DFT results

Formula, Symmetry, System, Theory, Atomic volume [Å^3/atom], expt.
PbHg2SSe2, P-3m1, -, GGA-PBEsol, 23.6, -
trigonal HfSnO₄, "P-3m1, no. 164", -, PBE+D3(BJ), 13.8, -
tetragonal B₂S₂Te, "I4₁md, no. 109", -, PET-OMat-S (machine-learned potential), 17.1, -
orthorhombic ReMoSe₄, "Pmma, no. 51", at 2 GPa, r2SCAN+rVV10, 19.6, -
monoclinic CdMnTe₂, "Cm, no. 8", +1.5% uniaxial strain along [010], PET-OMat-S (machine-learned potential), 34.2, -
Sr2Hg2CTe, P-6, at 1 GPa, GGA-PBE, 26.6, -
orthorhombic Fe₃Ni₅, "Pmm2, no. 25", -, MACE-MPA-0 (machine-learned potential), 11.4, -
tetragonal Tl₂CdSnTe₄, "I-42m, no. 121", -, GGA-PBE, 34.5, "volume 32.02 Å³/atom (175 K, diffraction)"